Compound  Symmetry  Case  Theory  Remark  Result  experiment
AgSbHf2O6  No. 146  -  TPSS  doubtful  hole mass (harmonic mean over directions) 2.610 m_e  -
GaAlO3  R3c  -0.5% biaxial strain in the (0001) plane  HSE06@PBE  -  calculated band gap 6.09 eV  GaAlO3 (alloy, R-3c): band gap 6.45 eV (film, XPS energy-loss onset)
cubic perovskite caesium calcium bromide  No. 221  -  TPSS  -  hole mass (harmonic mean over directions) 1.385 m_e  -
InGa2BN4  No. 8  at p = 5 GPa  LAK  -  calculated smallest direct gap 1.766 eV  -
La4PdNiO8 (lanthanum palladium nickel oxide)  No. 12  at p = 4.5 GPa  DFT-PBE  not the ground state  volume 14.2 Å³/atom  -
ordered Hf0.75Zr0.25N  No. 65  -  MACE-MPA-0 (machine-learned potential)  -  bulk modulus 272 GPa  -
stannite-type CuZn2GaS4  -  -  DFT-PBEsol  -  formation energy -0.72 eV/atom  -
B3Sb2As  No. 44  (001) in-plane biaxial strain of -1.5%  DFT-PBEsol  -  mean electron effective mass 0.30 m_e  -